## ordered AlTe₀.₂₅S₀.₇₅ (space group Cm)
PET-MAD-S 1.6+D3(BJ) (machine-learned potential) results
bulk modulus: 33 GPa

## CrSi₂ (chromium disilicide) (space group Fddd)
AM05 results
bulk modulus: 219 GPa
experiment: CrSi2 (P6222): bulk modulus = 172 GPa (single crystal)